Simulation summary

Formula & Symmetry & Functional & Volume per atom [Å³/atom] & experimental value \\
\hline
H6NaO14S2V3 & R-3m & r2SCAN+U & 9.9 & volume = 9.85 Å³/atom (16 K, diffraction) \\
AgBr6V2 & P-31m & r2SCAN+U+rVV10 & 25.8 & - \\
SmNi2As2 & I4/mmm & r²SCAN & 16.3 & - \\
La5Pd & Cmmm & r²SCAN & 33.4 & - \\
RbSrRu2O8 & C2/m & r²SCAN & 18.7 & - \\
AuNTiZr2 & P4/mmm & r²SCAN & 16.4 & - \\
GaNbTi2 & P4/mmm & r²SCAN & 16.4 & - \\
Al5Mn & P-62m & r²SCAN & 14.9 & - \\
AuCsO8Se2 & C2/m & r²SCAN & 17.1 & - \\
Rb2TeO3 & P-3 & r²SCAN & 22.9 & Rb2TeO3 (C2/m): volume = 22.73 Å³/atom (diffraction) \\
MnTaZn & R-3m & r²SCAN & 14.5 & - \\
Na2Cr(CO3)(PO4) & P21/m & r2SCAN+U & 12.2 & - \\
Br8KMn2Sn & P-3 & r2SCAN+U+rVV10 & 31.9 & - \\
GeMnV6 & Pm-3 & r²SCAN & 13.1 & - \\
CuF6Sn & C2/c & r²SCAN & 12.8 & CuF6Sn (R-3): volume = 13.12 Å³/atom (diffraction) \\
Ba2CoNPd & P4/mmm & r²SCAN & 23.3 & - \\
CuSi2Zr & P4/nmm & r²SCAN & 15.5 & - \\
BaCs4O18V6 & R3c & r²SCAN & 19.4 & - \\
Al8IrSc2 & P4/mmm & r²SCAN & 17.1 & - \\
InSe2Y & R-3m & r2SCAN+rVV10 & 28.0 & - \\
MnNiZr & Amm2 & r²SCAN & 15.2 & - \\
Al2La6Rh & P-62m & r²SCAN & 30.1 & - \\
Cr2Li3NpS6 & C2/m & r²SCAN & 17.6 & - \\
Ag3Cu4F12 & I4/mmm & r²SCAN & 12.3 & - \\
Ca3Fe2Hf2O12Si & I41/acd & r2SCAN+U & 12.5 & - \\
LiSrLa7Co2O16 & P1 & r2SCAN+U & 13.4 & - \\
GdScBr6 & C2 & r2SCAN+rVV10 & 32.7 & - \\
Ni3Rh4W & Pmma & r²SCAN & 12.9 & - \\
Heusler AlCo2Ta & - & r²SCAN & 13.0 & - \\
H4HfV2 & I41/a & r²SCAN & 8.1 & - \\
Ca6HfO8 & Fm-3m & r²SCAN & 14.4 & - \\
Al3Sc5Y & P63/mcm & r²SCAN & 22.2 & - \\